Computed values

DFT-PBEsol run on VTaCSi (R3m), at p = 10 GPa finished: mean atomic volume = 12 Å³/atom
PET-OMAD-S (machine-learned potential) run on sphalerite (ZnS), uniaxial strain ε = +1.6% along [001] finished: mean atomic volume = 19 Å³/atom; vs experiment: unstrained ZnS (F-43m): volume 19.09 Å³/atom (diffraction)
SevenNet-0 (machine-learned potential) run on Ni2GeSi (P21/m), -2% biaxial strain in the (001) plane finished: mean atomic volume = 13 Å³/atom
MACE-MPA-0 (machine-learned potential) run on Nb2O5 (Pmmn) finished: mean atomic volume = 15 Å³/atom; vs experiment: Nb2O5 (C2/c): volume 11.91 Å³/atom (diffraction)
SevenNet-l3i5 (machine-learned potential) run on Ni2PAs (C2/m), +0.8% biaxial strain in the (100) plane finished: mean atomic volume = 14 Å³/atom
DFT (r2SCAN) run on HgTe (F-43m) finished: mean atomic volume = 36 Å³/atom; vs experiment: volume 34.01 Å³/atom (diffraction)
SevenNet-l3i5 (machine-learned potential) run on RuNiAl3 (I4mm), +2% biaxial strain in the (110) plane finished: mean atomic volume = 14 Å³/atom
DFT-PBE run on monoclinic HfO2, -4.5% isotropic strain within the (010) plane finished: mean atomic volume = 11 Å³/atom; vs experiment: unstrained HfO2 (P21/c): volume 11.53 Å³/atom (diffraction)